First-principles data

As measured, CuBS2 (I-42d) has a band gap of 3.61 eV (powder, UV-Vis diffuse reflectance). We ran hybrid DFT (HSE06) on chalcopyrite CuBS2 and found that its calculated VBM–CBM gap is 2.76 eV.
When AlGe2Sb (I-42d) (temperature: 300, mass of: Al, mass: 69.7) is calculated with Boltzmann equation in r2SCAN+rVV10, with Al's mass set to 69.7, the r2SCAN Boltzmann-transport lattice thermal conductivity κ_lat at 300 K, averaged over x, y and z, with the mass of one element artificially changed is 18.75 W/m·K, the lattice thermal conductivity along the most conductive direction at 300 K (BTE, r2SCAN, atomic mass of one element changed) is 19.36 W/m·K, the lowest directional κL at 300 K (r2SCAN, phonon BTE, mass of one element altered) is 17.54 W/m·K, the κL,max/κL,min at 300 K (r²SCAN, BTE, mass of one element modified) is 1.10, the direction-averaged κL at 300 K without isotope scattering (r2SCAN phonon BTE, modified atomic mass for one element) is 19.31 W/m·K and the r²SCAN BTE mode-averaged phonon linewidth normalized by frequency at 300 K with mass substitution on one element is 0.60 %.
We ran DFT (r2SCAN) on Sr3ZnO4 (R-3c) and found that its net magnetic moment μ is 0.00 Bohr magnetons per atom.
We ran DFT (r2SCAN) on the (105) surface of CaZr2Ir2 (I4/mmm) and found that its workfunction is 3.21 eV.
We ran a Pourbaix diagram (r2SCAN, with tabulated energies of ions and oxides) on TiGeO4 (Cmmm) (pH: 7) and found that its thermodynamic driving force for aqueous decomposition at pH 7 and a potential of 1.23 V is 0.02 eV per atom, its atomic fraction lost to dissolution or gas evolution at pH 7 and 1.23 V (excluding O and H) is 50 % and its PBR based on oxygen-containing solid products (pH 7, 1.23 V) is 0.5.
We ran hybrid DFT (HSE06) on Y3AlO6 (Cmc21) and found that its HSE06 BTE lattice thermal conductivity κL in the best-conducting direction at 300 K is 5.88 W/m·K.
When LuAlO3 perovskite (temperature: 300, mass of: Lu, mass: 88.9) is calculated with Boltzmann equation in r2SCAN, with Lu's mass set to 88.9, the r2SCAN Boltzmann-transport lattice thermal conductivity κ_lat at 300 K, averaged over x, y and z, with the mass of one element artificially changed is 11.64 W/m·K, the lattice thermal conductivity along the most conductive direction at 300 K (BTE, r2SCAN, atomic mass of one element changed) is 12.22 W/m·K, the lowest directional κL at 300 K (r2SCAN, phonon BTE, mass of one element altered) is 10.74 W/m·K, the κL,max/κL,min at 300 K (r²SCAN, BTE, mass of one element modified) is 1.14, the direction-averaged κL at 300 K without isotope scattering (r2SCAN phonon BTE, modified atomic mass for one element) is 11.66 W/m·K and the r²SCAN BTE mode-averaged phonon linewidth normalized by frequency at 300 K with mass substitution on one element is 1.41 %.
When Cu2CdGeTe3Se (Cm) is calculated with r2SCAN+rVV10, the volume is 26.8 Å^3/atom.
When (NH4)2HgCl4 (Cmce) is calculated with HSE06+D3, the net magnetic moment μ is 0.00 Bohr magnetons per atom.
When CaGeSe2 (R-3m) is calculated with r2SCAN+rVV10, the incompressibility is 58 GPa.
When Sm3AlS6 (Cmc21) is calculated with DFT (r2SCAN), the ε(0) is 12.5.
We ran r2SCAN+U on Na2WO4 (Fd-3m) and found that its net magnetic moment μ is 0.00 Bohr magnetons per atom.
We ran r2SCAN+rVV10 on SrZnBi2(107) (I4/mmm) and found that its E_surf is 0.64 J m⁻².
We ran DFT (r2SCAN) on Sr6ScGa(BO3)6(11-20) (R-3) and found that its ionization potential is 3.87 eV.
When Zr4ZnSi (P4/mcc) is calculated with DFT (r2SCAN), the net magnetic moment μ is 0.00 Bohr magnetons per atom.
We ran DFT (r2SCAN) on HfNb2Mo (Fm-3m) and found that its incompressibility is 173 GPa.
When Ir2ZrSi (Pnma) is calculated with DFT (r2SCAN), the calculated VBM–CBM gap is 0.00 eV.
When K2Zn3SiAs4 (C222) (temperature: 300, mass of: Zn, mass: 9.0) is calculated with Boltzmann equation in r2SCAN, with Zn's mass set to 9, the r2SCAN Boltzmann-transport lattice thermal conductivity κ_lat at 300 K, averaged over x, y and z, with the mass of one element artificially changed is 2.01 W/m·K, the lattice thermal conductivity along the most conductive direction at 300 K (BTE, r2SCAN, atomic mass of one element changed) is 2.62 W/m·K, the lowest directional κL at 300 K (r2SCAN, phonon BTE, mass of one element altered) is 0.83 W/m·K, the κL,max/κL,min at 300 K (r²SCAN, BTE, mass of one element modified) is 3.17, the direction-averaged κL at 300 K without isotope scattering (r2SCAN phonon BTE, modified atomic mass for one element) is 2.02 W/m·K and the r²SCAN BTE mode-averaged phonon linewidth normalized by frequency at 300 K with mass substitution on one element is 3.22 %.
We ran DFT (r2SCAN) on Cu2ZnGeTe2S2 (Pmn21) and found that its net magnetic moment μ is 0.00 Bohr magnetons per atom.
We ran Boltzmann equation in r2SCAN on MgGeAs2 (I-42d) and found that its r2SCAN BTE coherent share of κ_lat at 300 K is 0.97 %, its κph anisotropy (most conductive over least conductive direction) at T = 300 K in r2SCAN is 1.12, its lowest directional κL at 300 K (r2SCAN) is 15.24 W/m·K, its mean phonon Γ/ω (r2SCAN, 300 K) is 0.6 % and its κl,avg (300 K, phonon BTE, r2SCAN) is 15.85 W/m·K.
We ran DFT (r2SCAN) on Zr6Co2N (P21/c) and found that its calculated VBM–CBM gap is 0.00 eV.
We ran r2SCAN+U on CuCd(AsO4)(OH) (Pnma) and found that its formation energy from the elements is -1.31 eV per atom.
When SrPdIn (Pnma) is calculated with anisotropic Eliashberg theory in r2SCAN, the anisotropic Eliashberg Tc with the r2SCAN functional (incl. SOC correction, if any) is 0.0 K.
When TaCuAl (Amm2) is calculated with DFT (r2SCAN), the width of the energy window where the principal components of Re ε differ in sign is 0.00 eV, the CIE 1976 a,b chroma is 5, the lightness L* is 79, the CIELAB a* is 0.00, the b* component in CIE L*a*b* color space is 5 and the lowest plasma energy Ep over electric-field directions is 2.03 eV.